First-principles data

Crystal & Space group & System & Functional & Remark & Result & lab value \\
\hline
4H-Ag & P63/mmc & - & AM05 & - & DOS within ~0.2 eV of E$_F$ 0.280 states/eV per atom; average Fermi velocity 13.55 10⁵ m/s & - \\
C49 TiSi$_2$(100) slab & Cmcm & d$_{slab}$ = 5.3 Å & PBEsol & - & work function 4.4 eV & TiSi2 (Fddd): work function 3.95 eV \\
Al$_2$GaPAs$_2$ & Pm & neutral H$_\text{i}$, 24-atom simulation cell & PBE+D3(BJ) & doubtful & total spin magnetic moment of the cell 0.204 μ_B; highest spin magnetic moment among all atomic sites 0.026 μ_B & - \\
HfTa2C3 & Immm & neutral Hf vacancy, 30-atom cell, from the pure elements & r2SCAN & - & defect formation energy 5.3 eV & - \\
MoTaGe2Si2 & I41md, tetragonal & - & AM05 & - & DOS within ~0.4 eV of E$_F$ 0.301 states/eV per atom & - \\
In4Se3S & C2/m & sheet, 2 layers & PBE+D3(BJ) & - & cleavage energy 0.3 J m-2 & - \\
WNb$_3$Hf$_2$N$_6$ & P3m1 & - & PET-MAD-S 1.6 (machine-learned potential) & - & B$_0$ 261 GPa & - \\
4H-SnS2 & P63mc & sheet, 2 layers & HSE06 & - & ionization potential 7.3 eV & SnS2 (P-3m1): ionisation energy 6.44 eV (single crystal, 300 K, slight surface contamination, possible band bending, XPS) \\
ordered W$_{0.5}$Mo$_{0.5}$Al$_5$ & P312 & Zn$_\text{Al}$ (site 1 of 5), doped with 10% zinc & r2SCAN & doubtful & DOS within ~0.4 eV of E$_F$ 0.294 states/eV per atom & - \\
D03 W$_3$Ta & - & - & PBEsol & - & DOS within ~0.4 eV of E$_F$ 0.391 states/eV per atom; direction-averaged Drude plasma frequency 7.282 eV; direction-averaged ρλ 8.711 10⁻¹⁶ Ω m²; ΔE$_{mix}$ vs. Im$\bar{3}$m W and Im$\bar{3}$m Ta -89.46 meV/atom & - \\
B20 CoSi & - & Zn$_\text{Si}$, 1/16 substitution & vdW-DF-C09 & doubtful & total spin magnetic moment of the cell 0.467 μ_B; highest spin magnetic moment among all atomic sites 0.043 μ_B & - \\
B2 RuGa & Pm-3m & neutral Ru vacancy, 32-atom cell, Ru-rich & PET-OMat-S (machine-learned potential) & - & defect formation energy 0.4 eV & - \\
vacancy-ordered double perovskite SnRb$_2$Cl$_6$ & - & neutral V$_\text{Sn}$, 36-atom simulation cell & PBEsol & doubtful: the run may have ended in a false, metastable or unconverged electronic or spin state & computed widest band gap in the vicinity of the Fermi level 1.055 eV; computed gap between the highest occupied and lowest unoccupied levels 0.773 eV & undoped SnRb2Cl6 (Fm-3m): optical gap 4.42 eV (powder, diffuse reflectance) \\
alpha-quartz SiO$_2$(0001) slab & - & d$_{slab}$ = 5.5 Å & PBE & - & conduction band minimum below the vacuum level 4.7 eV & SiO2 (amorphous): electron affinity 0.9 eV (298 K) \\
ScTaC2 & R-3m & - & PBEsol & - & atomic volume 11 A^3/atom & - \\
argutite (GeO$_2$) & - & (110)-oriented surface, d$_{slab}$ = 6.3 Å & r2SCAN & - & computed minimum vertical band gap 2.622 eV & bulk GeO2 (rutile, P42/mnm): band gap 4.68 eV (10 K, optical absorption) \\
ordered MgScAl$_{0.5}$Ga$_{0.5}$O$_4$ & Pm & - & MACE-MPA-0 (machine-learned potential) & - & Voigt–Reuss–Hill shear modulus 69.77 GPa; Hill-averaged Young's modulus 182.8 GPa; highest phonon frequency at q = 0 for the cell used in the calculation 645.7 cm⁻¹; enthalpy of mixing ΔH$_{mix}$ from the R3m end members MgScGaO$_4$ and MgScAlO$_4$ -1.448 meV/atom & - \\
beta-brass (CuZn) & Pm-3m & (110) surface, 10.5 Å film & PBEsol & doubtful: it includes the strain energy of another functional's geometry & E$_{surf}$ 1.4 J m-2 & - \\
rutile VO$_2$(100) slab & P4$_2$/mnm & d$_{slab}$ = 6.8 Å & r2SCAN & doubtful: it includes the strain energy of another functional's geometry & E$_{surf}$ 0.8 J m-2 & - \\
ordered Ge$_{0.5}$Si$_{0.5}$O$_2$(110) slab & C222$_1$ & d$_{slab}$ = 10.0 Å & LDA & - & computed minimum vertical band gap 3.777 eV & - \\
Ni$_3$CoSi$_8$ & Pmmm & neutral V$_\text{Ni}$ (site 2 of 2), relative to the pure elements, supercell of 24 atoms & TPSS & doubtful: it includes the strain energy of another functional's geometry & defect formation energy 2.4 eV & - \\
Pb$_3$Si$_2$C$_3$ & P3m1 & freestanding sheet, 1-layer-thick film & LDA & doubtful & work function 4.6 eV & - \\
ordered Sn$_{0.0625}$Ge$_{0.9375}$ & P3m1 & Sb$_\text{Ge}$ (site 5 of 15), 1/45 substitution & r2SCAN & - & substitution energy 0.8 eV & - \\
ordered Ca$_{0.5}$Ba$_{0.5}$Hf$_{0.5}$Zr$_{0.5}$O$_3$ & Pm & - & r2SCAN & - & formation energy -3.6 eV atom⁻¹ & - \\